First-principles data

PET-OMat-S (machine-learned potential) gives HfTiGeSi₃ [C2] a compression modulus of 128 GPa. r2SCAN gives SnSiO4 [Cmmm] a cell volume per atom of 9.9 Å3/atom. PBE gives Ni₃In₂Bi₂ [C2/m] a unit-cell edge length a of 12.59 Å, a cell length b of 4.249 Å, a lattice parameter c of 5.470 Å, a calculated density of 9.812 g cm⁻³, an average nearest-neighbor distance of 2.708 Å and an angle between the a and c axes of the conventional cell of 107.7 °. r2SCAN predicts that the N_C defect in ScTaC₂ [R3̄m] (substituted fraction x = 1/14) has a substitution energy of -2.23 eV. SCAN gives the Pb_Mo defect in beta-molybdenum digermanide [I4/mmm] (doped at 1 in 9, biaxially strained by +1% in the (001) plane) (remark: doubtful: it includes the strain energy of another functional's geometry) a substitution energy of 5.48 eV. PET-OMAD-S (machine-learned potential) predicts that GaIn₄Sb₅ [Imm2] has a Voigt–Reuss–Hill shear modulus of 20.40 GPa, a Young's modulus E in the Hill approximation of 52.54 GPa, a maximum phonon frequency at Γ (simulation cell) of 197.7 cm^-1, a Voigt-Reuss-Hill Poisson ratio ν_VRH of 0.288, a Vickers hardness predicted by an empirical model of 3.080 GPa and a longitudinal wave velocity of the polycrystalline aggregate of 3.475 km/s. rVV10 predicts that the I_Te defect in Mo₂S₂SeTe [P3m1] (x_I = 11.1%) has a unit-cell edge length a of 3.342 Å, a lattice parameter c of 13.08 Å, a doped-site bond distance d_avg, averaged over the 3 nearest neighbours of 2.810 Å and an atomic volume change ΔΩ/Ω0 of -0.097 %. rVV10 predicts that a two-dimensional structure of boron nitride [P6̄m2] (layer count 3) has an average nearest-neighbor distance of 1.455 Å, a thickness t measured between outermost atomic centres of 6.678 Å and an average interlayer distance d of 3.339 Å. HSEsol predicts that Y₃GaSc₆N₁₀ [Pm] has a calculated Eg of 1.22 eV. HSE06@PBE gives a two-dimensional structure of 2H beta-gallium selenide (1-layer slab) a calculated Eg of 2.86 eV. When GaSe (P63/mmc) is measured, the band gap is 3.0 eV (film, doped, 2 layers, 77 K, scanning tunnelling spectroscopy). PET-OMat-S (machine-learned potential) gives a PtNiGeSi(100) slab [Pmn2₁] (d_slab = 7.0 Å) a surface energy γ of 1.27 J m-2. PBEsol+D3(BJ) gives In₂SeS [P6̄m2] a calculated Eg of 0.44 eV. PBE predicts that a FeNiB₂(010) slab [Amm2] (d_slab = 4.4 Å) has a net spin moment of 0.44 μ_B/atom. PBEsol gives the Cu_Sn⁰ defect (next to 2 Au and 4 Cu) in AuCu₂Sn₃ [P1̄] (calculated in a cell of 24 atoms) an average DOS within approximately ±0.4 eV of the Fermi level of 0.345 states/eV per atom. HSE06 gives a chalcopyrite copper indium sulfide(110) slab (d_slab = 3.9 Å) an electron affinity χ of 3.61 eV. In the lab, CuInS2 (chalcopyrite, I-42d) shows an electron affinity of 4.04 eV. PW91 predicts that an In₂GaAlSb₄(010) slab [Cm] (d_slab = 4.5 Å) has an electron affinity χ of 3.56 eV. LDA predicts that a (110) slab of lithium (t ≈ 7 Å, outermost Li atoms replaced with Ag) has an average DOS within approximately ±0.2 eV of the Fermi level of 0.279 states/eV per atom. r2SCAN predicts that 2H-BaMnO3 [P63/mmc] has a cell volume per atom of 13.7 Å3/atom. Experimentally, it has a volume of 13.54 Å³/atom (diffraction). r2SCAN+rVV10 predicts that hexagonal BaVSe₃ (remark: doubtful: it includes the strain energy of another functional's geometry) has an E_f of -1.45 eV per atom. PBE predicts that a (101̄0) slab of AuCuSb₂ (thickness ≈ 11 Å) has a unit-cell edge length a of 4.356 Å, a cell length b of 5.354 Å, an average nearest-neighbor distance of 2.679 Å and a thickness t measured between outermost atomic centres of 9.865 Å. LDA gives Si₃Ge₃N₈ [Pm] (remark: doubtful: it includes the strain energy of another functional's geometry) a mixing energy relative to Si₃N₄ and Ge₃N₄ in the P63/m structure of 14.69 meV per atom. HSE06@PBE gives a quartz-type germanium dioxide(0001) slab (d_slab = 7.6 Å) an electron affinity χ of 5.06 eV. PET-OMAD-S+D3(BJ) (machine-learned potential) gives AlGa₃Te₂SeS [P3m1] an E_f of -0.38 eV per atom. MACE-MPA-0 (machine-learned potential) gives Pd₄Te₃S₅ [R3] a compression modulus of 61 GPa.